When CsSbO3 (No. 148) is calculated with r2SCAN+rVV10, the bulk modulus is 48 GPa.

We ran DFT (r2SCAN) on Y4Zn3Al (No. 47) and found that its bulk modulus is 66 GPa.

When Sr6MnSc(BO3)6 (No. 2) is calculated with r2SCAN+U, the bulk modulus is 93 GPa.

When In3Te2 (No. 166) is calculated with DFT (r2SCAN), the bulk modulus is 24 GPa.

When olivine MnFeSiO4 is calculated with r2SCAN+U, the bulk modulus is 136 GPa.

When ZrGeSb (No. 129) is calculated with DFT (r2SCAN), the bulk modulus is 105 GPa.

When Zr8C3N2 (R-3m) is calculated with DFT (r2SCAN), the bulk modulus is 166 GPa.

We ran DFT (r2SCAN) on Ca2LaTaO6 (Pc) and found that its bulk modulus is 140 GPa.

When Li4YAs2 (No. 166) is calculated with DFT-PBEsol, the bulk modulus is 52 GPa.

We ran DFT (r2SCAN) on Mg2SbN3 (No. 12) and found that its bulk modulus is 168 GPa.

We ran r2SCAN+U on FeCrWO6 (P42nm) and found that its bulk modulus is 221 GPa.

When ZrMoN (No. 129) is calculated with DFT (r2SCAN), the bulk modulus is 257 GPa.

We ran r2SCAN+rVV10 on CuTi4Se8 (F-43m) and found that its bulk modulus is 63 GPa.

We ran DFT (r2SCAN) on Ca2(O2)Cl2 (No. 12) and found that its bulk modulus is 21 GPa.

When MgZr2Cd (P4mm) is calculated with DFT (r2SCAN), the bulk modulus is 73 GPa.

We ran DFT (r2SCAN) on Ta6W5Ru (No. 71) and found that its bulk modulus is 263 GPa.

When theta-AlF3 is calculated with DFT (r2SCAN), the bulk modulus is 118 GPa. As measured, AlF3 (R-3c) has a bulk modulus of 53.06 GPa (powder, 295 K, diamond-anvil X-ray diffraction).

When CsCl-type YMg is calculated with DFT (r2SCAN), the bulk modulus is 44 GPa. Experiment gives it a bulk modulus of 42 GPa (Voigt average from measured stiffnesses).

We ran DFT (r2SCAN) on V3Sb (Pm-3m) and found that its bulk modulus is 179 GPa.

We ran r2SCAN+rVV10 on LiZr3Te6 (No. 164) and found that its bulk modulus is 33 GPa.

When SrIr3B2 (No. 191) is calculated with DFT (r2SCAN), the bulk modulus is 235 GPa.

We ran r2SCAN+rVV10 on LaAgIn5 (P4/mmm) and found that its bulk modulus is 60 GPa.

When In3S4 (Fd-3m) is calculated with DFT (r2SCAN), the bulk modulus is 61 GPa.

When LiCa4In3 (No. 155) is calculated with DFT (r2SCAN), the bulk modulus is 34 GPa.

When SrPtO3 (No. 221) is calculated with DFT (r2SCAN), the bulk modulus is 173 GPa.

When Li2VSiO5 (No. 129) is calculated with r2SCAN+U, the bulk modulus is 114 GPa. Measurements on Li2VSiO5 (P4/nmm) find a bulk modulus of 99 GPa (single crystal, 295 K, high-pressure single-crystal XRD to 8.5 GPa).

We ran DFT (r2SCAN) on Sc4GeSe2 (Cmcm) and found that its bulk modulus is 83 GPa.

When Au4In3Pb3 (No. 156) is calculated with DFT (r2SCAN), the bulk modulus is 68 GPa.

We ran r2SCAN+rVV10 on LiZn3GaS5 (P1) and found that its bulk modulus is 66 GPa.

When SrSmAl3O7 (No. 35) is calculated with DFT (r2SCAN), the bulk modulus is 120 GPa.

We ran DFT (r2SCAN) on PrSi2 (I41/amd) and found that its bulk modulus is 84 GPa.

When Sr4Nb5O15 (No. 12) is calculated with r2SCAN+rVV10, the bulk modulus is 200 GPa.